Task: estimate the MGGAC result for a (010) film of NbW2Mo (about 9 Å thick (on the ordered crystal's own axes)).
Answer: D(E) averaged from about 0.2 eV below to about 0.2 eV above EF 0.642 states/eV per atom

When undoped YVO4 (I41/amd) is measured, the band gap is 3.5 eV (host of activated phosphor).
Task: estimate the HSE06 hybrid DFT result for a Cr dopant on a vanadium site in wakefieldite (yttrium vanadate) (1 in 8) (remark: doubtful).
Answer: calculated maximum gap around the Fermi energy 2.387 eV

Q: What does r2SCAN meta-GGA give for the (110) surface of MgHf2In3 (P4/mmm) (8.8 Å film)?
A: The average nearest-neighbor distance ⟨dNN⟩ is 3.067 Å, the film thickness t from the outermost nuclear positions is 6.917 Å and the smallest interatomic separation is 3.015 Å.

Task: estimate the HSE06 hybrid DFT result for trigonal Tl2ZrF6 (10-10) (P-3m1) (5.3 Å film).
Answer: electron affinity 1.72 eV

Q: What does HSE06 hybrid DFT give for cubic Cs2PoAt6 (Fm-3m)?
A: The calculated smallest valence-to-conduction band gap at the same k-point is 1.936 eV.

Q: What does DFT (PBEsol) give for tetragonal SrCa2Pd2 (100) (P4/mbm) (3.9 Å film)?
A: The calculated VBM–CBM gap is 0.00 eV.

Task: estimate the r2SCAN+rVV10 result for rhombohedral potassium bisulfide (11-20) (R3m) (9.8 Å film).
Answer: ionization potential 5.08 eV

Task: estimate the DFT (PBEsol) result for a neutral Pd vacancy (4-fold site) in tetragonal Ca2Pd3AuGa4 (P-4m2) (30-atom cell).
Answer: D(E) averaged from about 0.4 eV below to about 0.4 eV above EF 0.488 states/eV per atom

Task: estimate the HSE06 hybrid DFT result for a Co dopant on a Zn site in ecandrewsite (zinc metatitanate) (1 in 8) (remark: doubtful: it includes the strain energy of another functional's geometry).
Answer: energy of substitution -0.26 eV

Q: What does r2SCAN+rVV10 give for the (10-11) surface of V4Cr (R-3m) (10.3 Å film)?
A: The surface energy is 3.37 J/m2.

Q: What does r2SCAN+D3(BJ) give for a neutral Fr vacancy in Fr2MgS2 (Ibam) (30-atom cell)?
A: The net magnetic moment of the simulation cell (spin only) is 0.952 Bohr magnetons and the largest atomic spin magnetic moment is 0.111 Bohr magnetons.

Q: What does HSE06 hybrid DFT give for an In dopant on a Mg site in hexagonal Mg3Pd2AuGa3 (P-62m) (1 in 9) (remark: doubtful)?
A: The D(E) averaged from about 0.4 eV below to about 0.4 eV above EF is 0.233 states/eV per atom.

Q: What does TASK give for a neutral Sb-on-Lu antisite defect in tetragonal LuSb2O4Cl (P4/mmm) (32-atom cell)?
A: The calculated maximum gap around the Fermi energy is 1.781 eV and the calculated HOMO-LUMO gap is 1.781 eV.

Task: estimate the r2SCAN meta-GGA result for Ti2V5W5 (P3m1).
Answer: a 4.365 Å and cell length c 10.79 Å

Q: What does r2SCAN meta-GGA give for Ir4ZnSn7 (Fd-3m) (far pair) (remark: doubtful)?
A: The D(E) averaged from about 0.4 eV below to about 0.4 eV above EF is 0.500 states/eV per atom and the pair interaction energy E_int (negative values indicate attraction) is 0.003 eV.

Q: What does GW (G₀W₀@r2SCAN) give for trigonal MgPb2Se3 (10-10) (P-3m1) (7.2 Å film)?
A: The calculated smallest valence-to-conduction band gap at the same k-point is 2.133 eV.

Q: What does MS-PBEl give for tetragonal ordered In0.5Al0.25Ga0.25Ag3 (I4/mmm)?
A: The reflectance at 589 nm is 81.33 %, the refractive index at 589 nm is 0.955, the optical extinction coefficient at a wavelength of 589 nm is 4.080, the refractive index at 193 nm is 1.081 and the optical extinction coefficient at a wavelength of 193 nm is 1.517.

Q: What does optB88-vdW give for a (001)-oriented surface of florenskyite (TiFeP) (13.4 Å film)?
A: The net spin moment is 0.16 Bohr magnetons per atom.

Task: estimate the OFR2 result for monoclinic Zn5CdS2SeTe3 (Cm).
Answer: V/N 24.8 Å³/atom

Q: What does r2SCAN+D3(BJ) give for a Ta dopant on a vanadium site (site 2 of 3) in monoclinic V3SnO8 (P2) (1 in 6)?
A: The D(E) averaged from about 0.4 eV below to about 0.4 eV above EF is 0.234 states/eV per atom, the spin polarization P close to the Fermi level is 99.89 %, the net magnetic moment of the simulation cell (spin only) is 6 Bohr magnetons and the largest atomic spin magnetic moment is 1.386 Bohr magnetons.

Task: estimate the PET-OMat-S (machine-learned potential) result for orthorhombic zirconium(IV) selenide (100) (Pca2_1) (6.7 Å film).
Answer: surface energy 0.62 J/m2

Task: estimate the DFT (PBEsol) result for a Cd dopant on an Al site (site 2 of 2) in orthorhombic ordered Ga0.4Al0.6N (Imm2) (1 in 15).
Answer: net magnetic moment of the simulation cell (spin only) 0.938 Bohr magnetons and largest atomic spin magnetic moment 0.126 Bohr magnetons

Experiment gives undoped AgAlO2 (Pna21) a band gap of 2.95 eV (powder).
Q: What does HSE12 give for a Na dopant on an Ag site in orthorhombic silver aluminium oxide (1 in 8)?
A: The calculated maximum gap around the Fermi energy is 3.040 eV and the calculated HOMO-LUMO gap is 3.040 eV.

Task: estimate the PET-OMat-S (machine-learned potential) result for rhombohedral ordered Ga1.5Al1.5BP4 (R3m).
Answer: GH 53.25 GPa, E_VRH 133.3 GPa, elastic stiffness coefficient c11 158.5 GPa, elastic stiffness coefficient c12 52.54 GPa, elastic stiffness coefficient c13 45.27 GPa and elastic stiffness coefficient c33 204.7 GPa